DFT results

Crystal, Symmetry, System, Method, Remark, Result, measured
LaZn₄Ga, Cmmm, -, r2SCAN, -, V/N 18.1 Å3/atom, -
SrLa₃GeSe₃, Pm-3m, -, r2SCAN, -, ΔEf -2.03 eV atom⁻¹, -
CoRuAl₂, Fm-3m, -, anisotropic Eliashberg theory in PBEsol, -, anisotropic Eliashberg Tc 0.0 K, -
AgHgGaSe₃, C2, -, r2SCAN+rVV10, -, ΔEf -0.40 eV atom⁻¹, -
Pb₂GeF₆, P31m, -, r2SCAN, -, ΔEf -2.40 eV atom⁻¹, -
CuC₄N₃, Ima2, -, an optimally tuned hybrid with spin-orbit coupling, -, calculated bandgap 4.88 eV, -
CaAc2O3Te, C2/m, -, r2SCAN, -, vertical energy spacing from the valence band edge to the next band below 0.10 eV; minimum energy separation to the next conduction band for states near the CBM 0.23 eV; smallest separation ΔE_min to the next band for near-edge hole states 0.08 eV; energy separation between the CBM and the opposite-spin conduction band edge 0.00 eV; abs(Ev↑ − Ev↓) 0.00 eV, -
defect chalcopyrite CdAl₂S₄, I-4, -, r2SCAN, -, highest Γ-point phonon frequency without LO–TO splitting 449 1/cm; frequency of the most intense Raman mode in the 120–400 cm⁻¹ range 212 1/cm; Raman efficiency of the most intense line between 120 and 400 cm⁻¹ 630.1 10⁻⁹ per cm and steradian; differential Raman cross-section per unit volume summed over all non-LO lines between 120 and 400 cm⁻¹ 715.2 10⁻⁹ per cm and steradian; Raman area ratio A_peak/A_total (strongest peak within 120–400 cm⁻¹ over full spectrum) 72 %, "highest zone-centre phonon 446.9 cm⁻¹ (single crystal, Raman scattering at room temperature)"
Nb2PtAl, Fm-3m, -, r2SCAN, -, solar absorptivity of a planar surface 41 %; localised surface plasmon Q factor (−ε1/ε2) for 633 nm light 0.00; reflectance R at λ = 633 nm 53 %; light transmittance τv of a layer of thickness 10 nm under daylight illumination 23 %, -
Be₂SnF₆, C2, -, r2SCAN+rVV10, -, V/N 12.9 Å3/atom, -
SrIn₃, I4/mcm, compare: mixture, RPBE, -, volume calculated with the RPBE functional 30.68 Å3/atom; RPBE formation energy -0.287 eV atom⁻¹, -
Zr6MoTe2, P-62m, -, r2SCAN, the magnetic order is undecided, largest atom-resolved magnetic moment 0.21 Bohr magnetons; magnetic polarization J 0.07 T; absolute value of the spin polarization at EF 45 %; energetic preference for ferromagnetism over the lowest-lying alternative ordering 1 meV per magnetic atom, -
L-SbOF, Pnma, -, r2SCAN+D3, -, volumetric mass density 5.32 g/cm^3; decomposition energy (negative if stable) -9 meV atom⁻¹, -
A15 Ti3Ir, Pm-3n, -, r2SCAN, -, largest atom-resolved magnetic moment 0.34 Bohr magnetons; magnetic polarization J 0.07 T; absolute value of the spin polarization at EF 1 %; energetic preference for ferromagnetism over the lowest-lying alternative ordering -4 meV per magnetic atom, -
Sr₃TbHg₃Tl, R-3m, -, r2SCAN, -, ΔEf -0.55 eV atom⁻¹, -
HoAgZn₂, Fm-3m, -, PBEsol, -, ΔEf -0.31 eV atom⁻¹, -
Li₂GeTe₃, Imm2, -, r2SCAN with spin-orbit coupling, -, spin splitting at the top of the valence band with the r2SCAN meta-GGA 8 meV; r2SCAN Rashba coefficient αR at the valence band maximum 0.15 eV Å; single-axis spin fraction at the valence band edge in r²SCAN 63 %; r²SCAN-calculated overall uniaxial share of spin polarisation at the valence band edge 63 %; CBM spin splitting (r2SCAN) 14 meV, -
TiPd₅, Cmmm, -, r2SCAN, -, V/N 14.8 Å3/atom, -
CaMg3Ge4P8, P-4, -, r2SCAN, -, volumetric mass density 2.96 g/cm^3; cohesive energy 3.53 eV atom⁻¹, -
CaMgAg, Pnma, -, r2SCAN, -, highest Γ-point phonon frequency without LO–TO splitting 223 1/cm, -
CsCl-type ThSb, -, -, r2SCAN, -, largest atom-resolved magnetic moment 0.36 Bohr magnetons; magnetic polarization J 0.14 T; absolute value of the spin polarization at EF 1 %, -
PdPt₂S₆, P2₁/c, "temperature: 300, bands: hse06, carriers: holes, doping: 19", derived from HSE06 and from r2SCAN's bands fitted to HSE06's (with spin-orbit coupling), -, calculated electronic band gap Eg with SOC included 2.23 eV, -
Sr(N₃)Cl, P2₁/m, -, r2SCAN, -, electronic contribution to the dielectric constant 3.10, -
CaPd₂Sn, Fm-3m, -, PBE, -, net spin moment 0.00 μ_B/atom, -
Nb₂CS, P-6m2, -, r2SCAN, -, ΔEf -0.80 eV atom⁻¹, -
LiNH₂, I-4, -, r2SCAN+D3, -, V/N 7.5 Å3/atom, volume 8.13 Å³/atom (diffraction)
BaHfS3, Pnma, -, "an independent-particle absorption spectrum (r2SCAN, shifted to HSE06's gap)", -, ε∞ (IPA) 6.35; Δn(ω→0) in the IPA 0.131; index of refraction n(λ → ∞) at the independent-particle level 2.52; polarization anisotropy of the absorption onset 0.46 eV; calculated energy of the absorption threshold above the fundamental gap 0.84 eV, -
Hg₂Tl, P6₂22, -, "a learned potential, harmonic, on a structure that the potential relaxed and DFT didn't", -, "MLIP-predicted lowest ω_opt(Γ) (< 0 if imaginary) -2 1/cm; highest zone-centre mode wavenumber from an ML force field neglecting LO/TO splitting 75 1/cm; lowest cell-doubling zone-boundary phonon frequency (MLIP, imaginary modes shown as negative) -2 1/cm; upper limit of the phonon spectrum predicted by an ML potential 87 1/cm", -
Cs2KBiO4, Pmmn, -, "a learned potential, harmonic, on a structure that the potential relaxed and DFT didn't", -, "MLIP-predicted lowest ω_opt(Γ) (< 0 if imaginary) 29 1/cm; highest zone-centre mode wavenumber from an ML force field neglecting LO/TO splitting 656 1/cm; lowest cell-doubling zone-boundary phonon frequency (MLIP, imaginary modes shown as negative) -14 1/cm; MLIP minimum phonon frequency ω_min (negative if imaginary, otherwise 0) -14 1/cm; upper limit of the phonon spectrum predicted by an ML potential 666 1/cm", -
calcite-type ScBO3, R-3c, -, G0W0 from r2SCAN, -, "min. Eg^dir (G0W0, r2SCAN start) 7.61 eV; minimum direct gap minus fundamental gap from G0W0 on top of r2SCAN 0.00 eV", -
PrPd₂Al₃, P6/mmm, -, r2SCAN, 4f moments left out, net spin moment 0.00 μ_B/atom, -
Nb₂BeBP, P-6m2, -, r2SCAN, -, volumetric mass density 6.33 g/cm^3; decomposition energy (negative if stable) 2 meV atom⁻¹; cohesive energy 6.12 eV atom⁻¹; density of states at the Fermi level 0.12 per eV per atom, -